First-principles data

Co2Pt8ZnCd (I4/mmm), at 5 GPa by GGA-PBEsol => cell volume per atom 14.1 Å3/atom
AuIrO2 (P63/mmc, #194) by MACE-MPA-0 (machine-learned potential) => G_Hill 19.17 GPa, E_VRH 54.61 GPa, elastic tensor component C11 117.5 GPa, elastic tensor component C12 104.6 GPa, elastic tensor component C13 111.2 GPa, elastic tensor component C33 275.6 GPa
BaPdGe3 (I4mm) by LDA => cell volume per atom 20.7 Å3/atom
sodium aluminate (I-42d, #122) by GGA-PBEsol => formation energy per atom -2.59 eV atom⁻¹ [experiment: NaAlO2 (Pna21): formation enthalpy -1136 kJ/mol, or -2.9434 eV/atom (298 K)]
BaPdZnIn (R3m, #160) by r²SCAN => formation energy per atom -0.53 eV atom⁻¹
CuSn2 (C2/m, #12), same cell size and shape as AgSn2 by mBEEF => electronic DOS in a window of about ±0.2 eV centered on the Fermi energy 0.398 states/eV per atom
Cs2Rb2Br3I (Cmmm) by GGA-PBEsol => bulk modulus K 12 GPa
Mg6SO3Se2 (P1, #1) by r²SCAN => lowest q = 0 optical phonon frequency ν_opt (minus sign if imaginary) 73.39 1/cm, ε∞ (isotropic average) 3.966, isotropically averaged refractive index n(λ → ∞) 1.992
Cd4ZnS4Se (R3m, #160), biaxially strained by +3.6% in the (0001) plane, cell otherwise fixed by r²SCAN => strain energy Es 25.96 meV per atom, mean in-plane stress σ∥ (positive = tensile) 4.306 GPa
lanthanum tantalate (P4/nbm, #125) by HSE => cell volume per atom 13.9 Å3/atom [experiment: LaTaO4 (Cmc21): volume 13.63 Å³/atom (diffraction)]
Cd2Ge2AsP3 (C2), +1% uniaxial strain along [100] by GGA-PBEsol => cell volume per atom 22.9 Å3/atom
VFeO3 (R3c) by PET-OMat-S (machine-learned potential) (remark: doubtful: the result may have an error that comes from the set-up or the analysis) => maximum phonon frequency at Γ (simulation cell) 670.9 1/cm